Computed values

1. Pb$_{2}$SSe (P2/m), biaxial ε$_{∥}$ = -1%, (010) plane: HSE06 hybrid DFT computed minimum direct energy gap 0.651 eV; vs measured: unstrained PbS0.5Se0.5 (alloy, Fm-3m): band gap = 0.33 eV (300 K)
2. Ni$_{3}$Pt$_{2}$Fe$_{3}$ (P4mm): MACE-MPA-0 (machine-learned potential) lowest zone-center optical phonon frequency (negative if imaginary) 89.94 1/cm
3. B2 TiRu (Pm-3m): DFT (PBEsol) mean atomic volume 14.1 Å^3/atom; vs measured: volume = 14.42 Å³/atom (diffraction)
4. tungsten trisulfide (P4/ncc): DFT (PBEsol) (remark: doubtful) harmonic average of the effective mass of holes over crystal directions 1.674 m_0
5. Al$_{3}$B$_{5}$N$_{8}$ (Pmm2): rev-vdW-DF2 mean atomic volume 10.3 Å^3/atom
6. B2 nickel monoaluminide: DFT (PBE) mean atomic volume 12.1 Å^3/atom; vs measured: volume = 11.96 Å³/atom (diffraction)
7. Ti$_{2}$SO (Imm2): DFT (PBEsol) mean atomic volume 12.1 Å^3/atom
8. FeCoPt (C2/m): DFT (PBEsol) min. Fe–1NN distance 2.552 angstrom, distance from Fe to its farthest first-shell neighbor 2.646 angstrom
9. TiPtN$_{2}$ (R$\bar{3}$m): DFT (PBE) D$_{calc}$ 10.56 g/cm³, average distance from each atom to its closest neighbor 2.157 angstrom, unit cell dimension a 3.179 angstrom, unit cell dimension c 14.61 angstrom, average nearest-neighbor distance at the 6-coordinate Pt site 2.308 angstrom
10. Ga$_{6}$As$_{3}$PSb$_{2}$ (P1), biaxial ε$_{∥}$ = -1.5%, (001) plane: DFT (PBEsol) distance from As to its farthest first-shell neighbor 2.482 angstrom, strain perpendicular to the (001) plane 0.728 %
11. Os$_{2}$RbO$_{6}$ beta-pyrochlore: PET-MAD-S 1.6 (machine-learned potential) mean atomic volume 14.3 Å^3/atom; vs measured: volume = 14.34 Å³/atom (2 K, diffraction)
12. CoRuCr$_{6}$N$_{2}$ (P4/mmm): SevenNet-l3i5 (machine-learned potential) bulk modulus B$_{0}$ 281 GPa
13. Mn3Co4 (R-3m), -3% biaxial strain in the (0001) plane: MEAM (force field) mean atomic volume 11.1 Å^3/atom
14. CsCl-type AlIr: DFT (PBEsol) D$_{calc}$ 13.61 g/cm³, average distance from each atom to its closest neighbor 2.590 angstrom, unit cell dimension a 2.991 angstrom, average nearest-neighbor distance at the 8-coordinate Ir site 2.590 angstrom; vs measured: density = 13.709 g/cm³ (X-ray), a = 2.983 Å (CsCl type)
15. CrFeInO$_{4}$ (R3m): DFT (PBE) net spin moment 1.07 μB per atom
16. Mo$_{3}$B (Cmcm): MACE-MPA-0 (machine-learned potential) (remark: without LO-TO splitting) ω$_{max}$(Γ) 451 1/cm
17. FeLi$_{6}$B$_{4}$O$_{10}$ (P$\bar{1}$): PBE+U mean atomic volume 9.8 Å^3/atom
18. AlGaSb$_{2}$ (P$\bar{4}$m2): DFT (PBEsol) mean atomic volume 29.0 Å^3/atom
19. orthorhombic CaLaAuSi₃ (Amm2): DFT (PBE) (remark: doubtful) average DOS within approximately ±0.4 eV of the Fermi level 0.409 states/eV per atom
20. Zn$_{3}$Cu$_{2}$O$_{5}$ (R3m): SevenNet-0 (machine-learned potential) elastic constant C$_{44}$ 22.64 GPa
21. Co$_{4}$YB (P6/mmm), magnetic ordering: ferromagnetic: WC mean atomic volume 11.9 Å^3/atom; vs measured: Co4YB (P6/mmm): volume = 12.54 Å³/atom (diffraction)
22. NbTaO$_{4}$ (Cmmm): DFT (PBEsol) lowest zone-center optical phonon frequency (negative if imaginary) 102.9 1/cm
23. Co4Cu3 (P3m1), +4.5% shear strain between [1-100] and [11-20]: DFT (PBEsol) average distance from each atom to its closest neighbor 2.405 angstrom, min. Cu–1NN distance 2.422 angstrom, distance from Cu to its farthest first-shell neighbor 2.553 angstrom
24. Mo$_{6}$C$_{5}$ (C2/m), +1% axial strain in the [100] direction: DFT (PBEsol) mean atomic volume 11.1 Å^3/atom
25. Cu$_{2}$Ir (P$\bar{3}$m1): DFT (PBE) lowest zone-center optical phonon frequency (negative if imaginary) 85.95 1/cm
26. WZrS$_{2}$ (Pmm2), -2% axial strain in the [010] direction: rev-vdW-DF2 mean atomic volume 15.9 Å^3/atom
27. PbBrI (P3m1): DFT-LDA (remark: without LO-TO splitting) ω$_{max}$(Γ) 123 1/cm
28. baddeleyite-type hafnium oxide, +2% axial strain in the [010] direction: DFT (PBEsol) strain energy 3.892 meV/atom, uniaxial stress (tension positive) 5.764 GPa
29. GaLi$_{3}$ (Fm$\bar{3}$m): DFT (PBE) elastic constant C$_{44}$ 30.44 GPa, Poisson's ratio (Hill) 0.248
30. GeSi2N4 (R3m), -2.4% uniaxial strain along [1-100]: HSE06@PBE computed energy gap 3.75 eV
31. WSSe, sheet: PBE0@PBE (remark: doubtful) electron affinity 3.35 eV
32. CuAu-ordered Ga2SbAs (P-4m2), +2.25% shear strain between [110] and [001]: DFT-LDA (remark: without LO-TO splitting) ω$_{max}$(Γ) 247 1/cm